compound & space group & case & functional & remark & result & measured \\
\hline
trigonal MnTi$_2$GeO$_6$ & #147 & - & r²SCAN+U & - & largest atomic moment 4.14 μB; magnetisation 0.00 T; lead of parallel spins over the best other order -28 meV per magnetic atom & - \\
triclinic yttrium aluminum selenide (YAl$_3$Se$_6$) & #2 & - & r²SCAN+rVV10 & - & energy of formation -1.3 eV per atom & - \\
Ge3N4 & P-3m1 & (0001) surface & DFT-r2SCAN & - & ionization potential 7.0 eV & - \\
hexagonal intermetallic CrIr & #187 & - & DFT-r2SCAN & - & bulk modulus 221 GPa & - \\
CaCr2S4 & Pnma & - & DFT-HSE06 & - & computed least direct gap 2.11 eV & - \\
monoclinic lutetium rhodium oxide (Lu$_3$RhO$_6$) & #14 & - & r²SCAN+rVV10 & - & energy of formation -3.1 eV per atom & - \\
triclinic zirconium molybdenum oxide (ZrMo$_2$O$_5$) & #2 & - & DFT-r2SCAN & - & volume 12 Å³ per atom & - \\
LuMnC2 & P63/mmc & - & DFT-PBEsol & - & shear modulus 131 GPa; Young's modulus 317 GPa & - \\
hexagonal scandium selenite (Sc$_2$(SeO$_3$)$_3$) & #176 & - & r²SCAN+rVV10 & - & bulk modulus 26 GPa & - \\
LiIn2Si2N5 & Cmc21 & - & DFT-r2SCAN & - & net moment 0.0 μB per atom & - \\
strontium manganese tungsten oxide Sr2MnWO6 & P21/c, No. 14 & - & DFT-HSE06 & - & computed band gap 3.2 eV & - \\
orthorhombic magnesium mercury selenide (MgHg$_2$Se$_3$) & #44 & - & HSE06, with r²SCAN's spin-orbit correction & - & computed band gap in the cell 0.89 eV & - \\
cubic cadmium indium sulfide (CdIn$_2$S$_4$) & #227 & - & DFT-HSE06 & - & computed band gap 2.2 eV & band gap 2.35 eV (single crystal, room-temperature optical absorption) \\
Sr2IrSiSe6 & P21 & - & DFT-r2SCAN & - & volume 26 Å³ per atom & - \\
hexagonal manganese ruthenium aluminum boride (MnRu$_4$AlB$_2$) & #187 & - & DFT-r2SCAN & - & energy of formation -0.2 eV per atom & - \\
triclinic zirconium chromium silicide (Zr$_2$Cr$_3$Si$_5$) & #1 & - & DFT-r2SCAN & - & density 5.33 g/cm³; energy above competing phases 123 meV/atom; cohesive energy 4.93 eV/atom; states at Fermi level 0.45 per eV per atom & - \\
tetragonal Mo$_3$GeAs$_4$ & #118 & - & r²SCAN+rVV10 & - & density 8.57 g/cm³; cohesive energy 4.43 eV/atom; states at Fermi level 0.07 per eV per atom & - \\
monoclinic barium manganese iron sulfide (BaMnFeS$_4$) & #12 & - & DFT-r2SCAN & the magnetic order is undecided & net moment 0.0 μB per atom & - \\
CoFe3Sc3SnO12 & P63mc & - & r²SCAN+U & - & density 4.92 g/cm³; energy above competing phases 51 meV/atom & - \\
orthorhombic vanadium phosphide (V$_2$P$_3$) & #63 & - & r²SCAN+rVV10 & - & energy of formation -0.7 eV per atom & - \\
tetragonal copper nickel sulfide (Cu$_2$NiS$_2$) & #113 & - & DFT-r2SCAN & - & volume 15 Å³ per atom & - \\
trigonal nickel molybdenum oxide (Ni$_2$MoO$_6$) & #162 & - & r²SCAN+U & - & net moment 0.2 μB per atom & - \\
hexagonal calcium lanthanum germanide (Ca$_2$La$_3$Ge$_5$) & #194 & - & DFT-r2SCAN & - & net moment 0.0 μB per atom & - \\
rhombohedral cobalt gold sulfide (CoAuS$_2$) & #166 & - & DFT-HSE06 & - & computed least direct gap 2.70 eV & - \\
tetragonal AgIn$_2$SbTe$_2$ & #119 & - & r²SCAN+rVV10 & - & volume 34 Å³ per atom & - \\
monoclinic strontium lanthanum nickel telluride (SrLa$_2$NiTe$_5$) & #11 & - & DFT-r2SCAN & - & density 6.00 g/cm³; energy above competing phases 71 meV/atom; cohesive energy 4.33 eV/atom; states at Fermi level 0.17 per eV per atom & - \\
orthorhombic intermetallic Ti$_4$MoNi$_3$ & #25 & (111) face, without spin polarization & DFT-r2SCAN & perhaps lowered by a distortion & surface energy 1.8 J/m² & - \\
orthorhombic titanium chromium silicide (TiCrSi$_2$) & #55 & - & DFT-r2SCAN & - & net moment 0.0 μB per atom & - \\
rhombohedral BiSbS$_3$ & #160 & scheme: MBD-FI, parts: layers & HSE06+MBD-FI (on r²SCAN+rVV10's structures) & - & exfoliation energy in HSE06+MBD-FI 10.2 meV/Å² & - \\
FeV(BO3)2 & R32 & - & r²SCAN+U & - & volume 9 Å³ per atom & - \\
monoclinic titanium niobium vanadium telluride (TiNb$_3$VTe$_4$) & #8 & - & DFT-r2SCAN & - & volume 22 Å³ per atom & - \\
monoclinic intermetallic CaHf$_5$Pd & #11 & - & DFT-r2SCAN & - & net moment 0.0 μB per atom & - \\